- YAlSe3 (#6): ensemble Monte Carlo (on r2SCAN's valleys corrected by HSE06) (remark: still rising where the simulation ends) maximum drift velocity of electrons 1.07 10⁷ cm/s
- Zn2NCl (#33): TASK computed band gap 3.45 eV; vs expt.: band gap = 3.21 eV
- NaAg3HfTe4(211) (#215): r²SCAN surface energy 0.37 J/m²
- CaLaGe3 (#69): r²SCAN width of the hyperbolic range of photon energy 0.00 eV, chroma C* 2, lightness L* 71.7, redness a* -1, yellowness b* -2, least plasma energy over polarisations 0.70 eV
- Cs2W(O2)4 (#14): r2SCANh formation energy -1.22 eV per atom
- Cu2SnSe2S (#36): Boltzmann equation in r2SCAN (remark: without scattering by electrons) ratio of the best direction's lattice thermal conductivity to the worst's at 300 K by the Boltzmann equation in r2SCAN 1.13, lattice thermal conductivity in its worst direction at 300 K by the Boltzmann equation in r2SCAN 5.21 W/(m K), mean lattice thermal conductivity at 300 K by the Boltzmann equation in r2SCAN 5.52 W/(m K)
- AlSiTe (#164): HSE06 computed band gap 1.50 eV
- CsRb2Ho(PO4)2 (P-3m1): HSE06 (remark: 4f levels left out) computed least direct gap 6.93 eV
- YMgCo2Ni2 (#44): r2SCAN, Reuss's bound at 300 K Reuss bulk modulus at 300 K by r2SCAN 113.7 GPa
- MnWO4 (#13), temperature: 300, mass of: W, mass: 55.0: Boltzmann equation in r2SCAN+U, with W's mass set to 55 (remark: without scattering by spins) lattice thermal conductivity along b at 300 K by the Boltzmann equation in r2SCAN+U, with one element's mass changed 4.03 W/(m K), lattice thermal conductivity along c at 300 K by the Boltzmann equation in r2SCAN+U, with one element's mass changed 9.04 W/(m K)
- Sr2Bi2Te5 (#164): r²SCAN shear modulus 16 GPa, Young's modulus 38 GPa
- cubic Ti3Sb, start: r²SCAN: G0W0 from r2SCAN lifetime of electrons at 2 eV by G0W0 3.7 fs, inelastic mean free path of electrons at 2 eV by G0W0 1.2 nm, lifetime of holes at 2 eV by G0W0 1.7 fs, inelastic mean free path of holes at 2 eV by G0W0 0.4 nm, inelastic mean free path of electrons at 5 eV by G0W0 0.4 nm
- LiCrP2O7 (#4): r2SCAN+U computed least direct gap 3.24 eV
- 2H-CuAlO2 (#194): r²SCAN magnetic moment 0.00 μB per atom
- YCoO3 (Pnma): r²SCAN density 6.37 g/cm³, energy above competing phases 14 meV/atom
- Y2Ti2O5S2 (#139): r²SCAN density 4.25 g/cm³, energy above competing phases -34 meV/atom, cohesive energy 6.63 eV/atom
- Ba2InOsO6 (#225): r²SCAN bulk modulus 161 GPa
- BaZn2O3 (#36), bands: hse06, direction: fastest, kelvin: 300, field: 100, length: 50: ensemble Monte Carlo (on r2SCAN's valleys corrected by HSE06) (remark: with imaginary phonons left out) maximum drift velocity of electrons 1.90 10⁷ cm/s, field at which electrons reach 90% of their maximum velocity 290 kV/cm, field at the electrons' peak velocity 360 kV/cm, fall of the electrons' velocity between the field of its maximum and twice that field 33 %, drift velocity of electrons at 100 kV/cm 0.84 10⁷ cm/s, mean energy of electrons at 100 kV/cm 0.051 eV
- TiPt8(211) (#139): r²SCAN work function 5.01 eV
- rock-salt PbPo: G0W0 from r2SCAN complexity factor of the electrons by G0W0 16.1, electron mass by G0W0, in the lightest direction 0.10 mₑ, electron mass by G0W0, in the heaviest direction 0.10 mₑ, assured complexity factor of the electrons by G0W0 16.1, assured density-of-states mass of the electrons by G0W0 0.63 mₑ
- Ag3Hg2In3Te8 (#81): HSE06 computed band gap 0.65 eV
- Cu2SiTe3 (Cc): HSE06 with independent particles electronic permittivity by independent particles on HSE06's bands 10.34, absorption coefficient at 248 nm on HSE06's bands 95.90 per μm
- CdInSbTe (#160): evGW0 computed band gap 0.85 eV
- Sc4Ir2In5 (#55): r²SCAN volume 20.8 Å³ per atom
- Nb2InB (#194), wavelength: 633, thickness: 10: r²SCAN least plasma energy over polarisations 2.97 eV, ratio of the second-greatest to the greatest of the three principal plasma energies 1, reflectance at 633 nm 46 %, plasmonic quality −ε1/ε2 at 633 nm 0.00, lightness L* 73, redness a* 2
- Ra4Zr3TiO12 (#123): G0W0 from r2SCAN, with spin-orbit coupling where it matters, averaged at 300 K, over all directions mean hole mass by G0W0 2.48 mₑ
- BaLu2O4 (Pnma): derived from AMSET without the carriers' screening of phonons (r2SCAN's bands fitted to HSE06's, with spin-orbit coupling), and from the phonons' Boltzmann equation (r2SCAN) peak figure of merit with electrons at 900 K for the lattice scaled from 300 K 0.093
- Mo2SbS2 (#11): r²SCAN volume 19.2 Å³ per atom; vs expt.: volume = 18.68 Å³/atom (diffraction)
- CaZn7O8 (P3m1): HSE06 lattice thermal conductivity along a at 300 K by the Boltzmann equation in HSE06 15.97 W/(m K), lattice thermal conductivity along b at 300 K by the Boltzmann equation in HSE06 15.97 W/(m K), lattice thermal conductivity along c at 300 K by the Boltzmann equation in HSE06 16.97 W/(m K), free path beyond which half of the heat is carried at 300 K by the Boltzmann equation in HSE06 75.5 nm, mean lattice thermal conductivity with one isotope of each element at 300 K by the Boltzmann equation in HSE06 17.20 W/(m K), share of the heat-carrying phonons' scattering that is by four-phonon collisions at 300 K by the Boltzmann equation in HSE06 9.0 %
- Hg3ZnTe4 (#121): r²SCAN electron-phonon coupling λ with 0.05 holes per atom in r2SCAN 0.157, logarithmic mean energy of the phonons that couple with 0.05 holes per atom in r2SCAN 5.6 meV, superconducting temperature by anisotropic theory with 0.05 holes per atom in r2SCAN 0.0 K, superconducting temperature with 0.05 holes per atom in r2SCAN 0.0 K
- Ti2InN MAX phase: isotropic Eliashberg theory in r2SCAN superconducting temperature by isotropic Eliashberg theory in r2SCAN 1.0 K; vs expt.: superconducting temperature = 7.3 K (Cr2AlC type, polycrystal, resistivity)
- Li2ZnSiO4 (Pmn21): r²SCAN volume 10.1 Å³ per atom